Computed values

cubic molybdenum trifluoride (MoF3) (space group Pm-3m)
functional: AM05
atomic volume: 17.0 A^3/atom
experimental value: volume 14.81 Å³/atom (diffraction)

orthorhombic Ti3TaMn4 (space group Pmmm)
functional: r2SCAN
calculated VBM–CBM gap: 0.00 eV

Ti4TaCrGe4 (space group P3m1)
functional: r2SCAN
ΔH_f: 0.07 eV/atom

Nb2Mo3 (space group R-3m)
functional: r2SCAN
atomic volume: 16.5 A^3/atom

RbMnC3N3 (space group Fm-3m), on the lattice of CsMnC3N3
functional: LDA
net magnetic moment μ: 0.12 μB per atom

tetragonal ordered HfSi0.5Ge0.5O4 (space group I-4m2)
functional: HSE06
calculated VBM–CBM gap: 6.97 eV

cubic YAuPd4 (space group F-43m)
functional: PBEsol
crystallographic density D_x: 11.64 g/cm3
mean NN distance: 2.763 Å
unit-cell parameter a: 7.405 Å
average nearest-neighbor distance at the 16-coordinate Y site: 3.105 Å

Nb6CuP2 (space group P-62m), on the lattice of Zr6CuP2
functional: PBEsol+DMFT
maximum long-time d-shell magnetic moment in the paramagnetic phase: 0.205 μB
maximum instantaneous local moment of a d shell: 1.772 μB
quasiparticle mass enhancement 1/Z: 1.150

orthorhombic CoPd2 (space group Immm), +0.75% biaxial strain in the (001) plane
functional: PBEsol
net magnetic moment μ: 0.88 μB per atom

tetragonal YSc2Al2N5 (space group I4/mmm)
functional: r2SCAN+rVV10
calculated direct band gap: 0.375 eV

tetragonal Hg2Zn5S7 (space group I-4m2)
functional: PBEsol
atomic volume: 20.8 A^3/atom

trigonal YbZn2P2 (space group P-3m1)
functional: MACE-MPA-0 (machine-learned potential)
ΔH_f: -0.76 eV/atom

Mo2VReTe8 (space group Imm2), +1% biaxial strain in the (010) plane
functional: r2SCAN+rVV10
hole eff. mass (directional harmonic avg.): 1.535 m0
strain-induced change in total energy: 2.324 meV per atom
mean in-plane stress σ_∥ (positive = tensile): 1.473 GPa

orthorhombic Ag9Li (space group Pmmm)
functional: PET-MAD-S 1.6 (machine-learned potential)
min. optical phonon freq. at Γ (imag. as negative): 32.50 cm^-1

rhombohedral La2Ni17 (space group R-3m)
functional: PET-OMat-S (machine-learned potential)
ΔH_f: -0.16 eV/atom

rhombohedral zinc germanium nitride (ZnGeN2) (space group R-3m)
functional: PET-OMAD-S (machine-learned potential)
atomic volume: 13.0 A^3/atom
experimental value: ZnGeN2 (Pna21): volume 11.40 Å³/atom (diffraction)

In3Ga2N2As3 (space group Cm)
functional: PBEsol
ΔH_f: -0.07 eV/atom

tetragonal WCoNi2Ge2 (space group P4mm)
functional: r2SCAN
near-Fermi-level density of states (DOS, window half-width ≈ 0.2 eV): 0.474 states/eV per atom
spin polarisation of the electronic states near the Fermi level: -43.31 %
maximum local spin moment: 1.858 μB

cubic double perovskite strontium aluminum tantalate
functional: r2SCAN0
calculated VBM–CBM gap: 6.24 eV

IrAlO4 (space group I41md), at 10 GPa
functional: LDA
near-Fermi-level density of states (DOS, window half-width ≈ 0.4 eV): 0.298 states/eV per atom

BaRhIrSn2 (space group I-4m2)
functional: PBEsol
atomic volume: 23.3 A^3/atom

Au5Cu3 (space group P4/mmm)
functional: r2SCAN
cell parameter along the c axis: 15.25 Å
crystallographic density D_x: 15.93 g/cm3
mean NN distance: 2.689 Å

tetragonal Ca2Au4AgSn3 (space group P-4m2)
functional: r2SCAN
ΔH_f: -0.48 eV/atom

monoclinic Co3Pd8 (space group C2/m)
functional: PBEsol
calculated VBM–CBM gap: 0.00 eV